Computed values

## Mg6Rh5In (Immm)
r²SCAN results
formation energy from the elements: -0.49 eV per atom

## D022 VAl₃ (I4/mmm)
r²SCAN results
formation energy from the elements: -0.34 eV per atom
measured: formation enthalpy = -111 kJ/mol, or -0.288 eV per atom (at 298 K, by calorimetry)

## MnZrO₃ (R3c)
r2SCAN+U results
formation energy from the elements: -3.06 eV per atom

## CsLiSbCl₆ (P312)
r2SCAN+rVV10 results
formation energy from the elements: -1.52 eV per atom

## HgGa4Sb4Te (R3m)
r2SCAN+rVV10 results
formation energy from the elements: -0.19 eV per atom

## AcFeTcO6 (P312)
r2SCAN+U results
formation energy from the elements: -2.26 eV per atom

## Mg2RuIn (Imm2)
r²SCAN results
formation energy from the elements: -0.12 eV per atom

## Ba₄Ag₆F₁₉ (I23)
r²SCAN results
formation energy from the elements: -2.48 eV per atom

## C₁₆H₁₀CdN₄O₄S₂ (P-1)
r2SCAN+rVV10 results
formation energy from the elements: -0.26 eV per atom

## MoGa₅ (P6₃22)
r²SCAN results
formation energy from the elements: -0.04 eV per atom

## CuZn2F6 (P42/mnm)
r²SCAN results
formation energy from the elements: -2.32 eV per atom

## ZrGaSb (Fdd2)
r²SCAN results
formation energy from the elements: -0.56 eV per atom